Simulation summary

Ti2Mo5 (C2/m) by EAM (force field) (remark: without LO-TO splitting) → top zone-centre optical mode 292 cm-1
Cs1 I1 O2 (C2/c) by DFT-HSE06 → strong-absorption onset (α = 10 μm⁻¹) 5.117 eV, reflectance at 589 nm 12.03 %, index of refraction n for 589 nm light 2.062, extinction coefficient k at 589 nm 0.000, index of refraction n for 193 nm light 1.893, extinction coefficient k at 193 nm 1.314
Rh2O3(II)-type Fe2O3 (Pbcn), -0.75% biaxial strain in the (100) plane by SevenNet-0 (machine-learned potential) → strain energy per atom 0.823 meV/atom, avg. in-plane stress (+ = tension) -1.659 GPa
ZnSiO3 (Ibam), -2% uniaxial strain along [001] by DFT-r2SCAN → maximum distance from Si to its first-shell neighbors 1.617 Å, average lateral strain 1.019 %
Cd3 Pb1 S4 (Pm), +1.5% biaxial strain in the (001) plane by TM (remark: doubtful: it relaxed to a cell whose proportions differ from the given one's by over 8%) → mean atomic volume 26.2 Å3/atom
Pu2O2S (P-3m1), +2.4% uniaxial strain along [0001], other dimensions held by optPBE-vdW → maximum site-projected spin moment 4.975 Bohr magnetons, strain energy per atom 4.709 meV/atom, tension-positive uniaxial stress 3.804 GPa
Cu2 Mo2 O7 (P1̄) by DFT-PBEsol → K0 61 GPa
SrNi4O8 (R-3m) by CHGNet 0.3.0 (machine-learned potential) → lowest optical phonon frequency at Γ (imaginary shown as negative) 51.81 cm-1
hexagonal close-packed Li by DFT-PBEsol → mean Fermi velocity ⟨vF⟩ 7.655 10⁵ m/s, GH 5.73 GPa, VRH Young's modulus 15.08 GPa, C11 23.23 GPa, C12 13.49 GPa, C13 4.46 GPa; vs experimental value: Li (Im-3m): Young's modulus = 11.47 GPa; Li (bcc, Im-3m): shear modulus = 4.23 GPa
Fe1 Ni9 Zr2 (P4/mmm) by DFT (LDA) (remark: doubtful: it includes the strain energy of another functional's geometry) → ΔEf -0.29 eV/atom
Mo1 Ni3 Pt4 (I4/mmm) by PET-OMat-S (machine-learned potential) → mean atomic volume 13.8 Å3/atom
As2 O9 S2 (P2₁/c), at 2 GPa by rVV10 → CBM effective mass 1.35 m_0
Cr1 Ni4 Y1 (F4̄3m) by PET-OMat-S (machine-learned potential) → polycrystalline longitudinal sound velocity 5.316 km s⁻¹, shear sound speed (polycrystalline) 2.741 km s⁻¹, Debye temperature from elastic constants 381.4 K
Cs3 F1 O4 S1 (P4̄3m) by DFT-HSE06 → theoretical E_gap 6.16 eV
SnGe11 (C222), -1.5% biaxial strain in the (010) plane by PET-OMat-S (machine-learned potential) → mean atomic volume 24.5 Å3/atom
Al1 Cl2 Ge8 H19 N2 (P2₁) by rev-vdW-DF2 (remark: doubtful: it includes the strain energy of another functional's geometry) → ΔEf -0.03 eV/atom
Ba2RuPbS6 (P4/mmm) by DFT-r2SCAN → mean atomic volume 25.3 Å3/atom
Au2 Cr1 (Pnma), at 12 GPa by PBEsol+DMFT → largest lasting magnetic moment of any d shell in the paramagnetic regime 4.213 Bohr magnetons, largest instantaneous d-shell moment m_inst 4.316 Bohr magnetons
Li1 Na1 O6 Ta2 (Amm2) by LAK → theoretical Eg^dir 3.663 eV
Ti3Pd5 (P4/mmm), -1.2% uniaxial strain along [100] by PET-OMat-S (machine-learned potential) → mean atomic volume 15.7 Å3/atom
β-Co, -3% uniaxial strain along [001], other dimensions held by DFT-HSE06 → theoretical E_gap 0.00 eV; vs experimental value: unstrained Co (A1, Fm-3m): band gap = 0 eV (metallic, no gap)
P2 Pd1 Si1 (Ima2) by DFT-r2SCAN → DOS within ~0.4 eV of EF 0.348 states/eV per atom
F4 Sn1 (I4̄3m) by rev-vdW-DF2 (remark: doubtful: two programs disagree under rev-vdW-DF2) → mean atomic volume 13.9 Å3/atom; vs experimental value: F4 Sn1 (I4/mmm): volume = 13.01 Å³/atom (diffraction)
Co2 Ni1 Ru1 Si2 (P3m1) by DFT (LDA) → mean atomic volume 10.8 Å3/atom